DFT results

rhombohedral strontium scandium bismuth oxide (Sr2ScBiO6) (space group R-3, No. 148), constrained to the Ba2ScBiO6 lattice; DFT (PBEsol) (remark: without LO-TO splitting); highest zone-center phonon frequency 635 cm⁻¹
fluorite-type PtSn2 (space group Fm-3m, No. 225); DFT (r2SCAN); lattice constant a 6.488 Å; density 10.52 g/cm³; mean distance to the nearest neighbour 2.809 Å; mean distance from Pt to its 8 nearest neighbours 2.809 Å [observed: a = 6.426 Å (fluorite or antifluorite type)]
trigonal GeMgO6Te (space group P312, No. 149); AK13; calculated smallest direct gap 4.024 eV
trigonal tungsten tantalum vanadium carbide (WTa2V3C3) (space group P3m1, No. 156); optPBE-vdW; volume 12.3 Å³ per atom
rhombohedral ordered GaP0.875As0.125 (space group R3m, No. 160), constrained to the Al8P7As lattice; DFT (PBEsol); calculated band gap 1.23 eV
trigonal Nb3Se2Te4 (space group P3m1, No. 156), at a pressure of 1 GPa; rVV10; volume 26.2 Å³ per atom
chalcopyrite AgGaSe2 (space group I-42d); DFT (r2SCAN); elastic constant C44 21.01 GPa; highest zone-centre vibration of the computed cell 240.9 cm⁻¹; Poisson's ratio (Hill average) 0.362; longitudinal speed of sound in a polycrystal 3.819 km/s; transverse speed of sound in a polycrystal 1.775 km/s; elastic Debye temperature 203.8 K [observed: C44 21.2 GPa (inelastic neutron scattering), Debye temperature 156 K (chalcopyrite)]
tetragonal Ga2GeN4Zn (space group I-42m, No. 121), constrained to the ZnAl2GeN4 lattice; TASK; calculated band gap 2.96 eV [observed: unstrained Ga2GeN4Zn (alloy, P63mc): band gap 3.02 eV]
orthorhombic CoITe (space group Pmmn, No. 59), at a pressure of 2 GPa; rVV10; lowest optical phonon at the zone centre (negative if imaginary) 52.43 cm⁻¹
monoclinic yttrium scandium oxide (YScO4) (space group Cm, No. 8); MACE-MPA-0 (machine-learned potential); formation energy -3.04 eV per atom
cubic GeO8Sr6 (space group Fm-3m, No. 225); DFT (PBEsol); volume 16.5 Å³ per atom
In4Sn2TeS (space group I-4), on the lattice of Ga4Sn2TeS; DFT (r2SCAN); calculated smallest direct gap 0.801 eV
tetragonal silver cadmium indium sulfide (AgCd2InS4) (space group I-42m, No. 121); r2SCAN+rVV10; hole mass (harmonic mean over directions) 0.375 m_e
rhombohedral Ge2Sb2Se5 (space group R3m, No. 160); rVV10; volume 27.1 Å³ per atom
γ-Ge3N4 (space group Fd-3m), -2% uniaxial strain along [001]; DFT (r2SCAN); energy relative to the unstrained cell 3.838 meV/atom; uniaxial stress, positive in tension -6.187 GPa
trigonal intermetallic Pd9Ag2Au (space group P-3m1, No. 164); hybrid DFT (HSE06); formation energy -0.08 eV per atom
rhombohedral I2Pb2Te (space group R-3m, No. 166); DFT-LDA; formation energy -0.70 eV per atom
Nb2Cr3Mo (space group R-3m); DFT (r2SCAN); density of states within about 0.2 eV of the Fermi level 1.057 states/eV per atom
tetragonal potassium platinum chloride (K2PtCl4) (space group P4/mmm, No. 123); DFT (r2SCAN); formation energy -1.57 eV per atom [observed: formation enthalpy -1066.9 kJ/mol (single crystal, 298 K)]
AlSiP (space group P3m1), -4.5% biaxial strain in the (0001) plane; DFT (PBEsol); volume 19.1 Å³ per atom
HfCuSi2 (space group P4/nmm); r2SCAN+SOC; density of states within about 0.2 eV of the Fermi level 0.373 states/eV per atom
monoclinic intermetallic Ag2In (space group C2/c, No. 15); DFT (PBEsol); formation energy -0.06 eV per atom
ceria (CeO2) (space group Fm-3m, No. 225); PBEsol+D4; volume 13.0 Å³ per atom [observed: volume 13.20 Å³/atom (diffraction)]
orthorhombic potassium mercury indium selenide (KHg2InSe4) (space group I222, No. 23), under +1.5% shear between [100] and [010]; DFT (PBEsol); lowest optical phonon at the zone centre (negative if imaginary) 34.13 cm⁻¹; mean electronic relative permittivity 7.014; long-wavelength refractive index (mean over directions) 2.648
tetragonal rubidium magnesium silver telluride (RbMgAgTe2) (space group I-4m2, No. 119), uniaxial [001] strain of -1%; DFT (r2SCAN); lattice constant a 4.560 Å; lattice constant c 15.44 Å; density 4.891 g/cm³; mean distance to the nearest neighbour 3.060 Å; shortest distance from Te to its first shell of neighbours 2.858 Å; longest distance from Te to its first shell of neighbours 2.858 Å
orthorhombic intermetallic NbVAg8 (space group Cmmm, No. 65); DFT (PBEsol); volume 16.3 Å³ per atom
orthorhombic ordered Na0.6Li0.4I (space group Imm2, No. 44); DFT (PBEsol); calculated band gap 3.31 eV
tetragonal Br2Cl2Cs2Ge (space group I4/mmm, No. 139); rSCAN (remark: doubtful: it includes the strain energy of another functional's geometry); formation energy -1.63 eV per atom
Ru3CuAl2 (space group P3m1); DFT (r2SCAN); resistivity at 300 K 56.7 μΩ cm
tetragonal yttrium titanium niobium germanide (Y2TiNbGe2) (space group P-4m2, No. 115), constrained to the Sc2TiNbGe2 lattice; DFT (PBEsol) (remark: doubtful: two programs disagree under PBEsol); density of states within about 0.2 eV of the Fermi level 0.842 states/eV per atom
trigonal Al3As3GaSb (space group P3m1, No. 156); TASK; calculated band gap 0.86 eV
hexagonal tungsten ruthenium silicide (WRuSi2) (space group P-6m2, No. 187); hybrid DFT (HSE06); calculated band gap 0.00 eV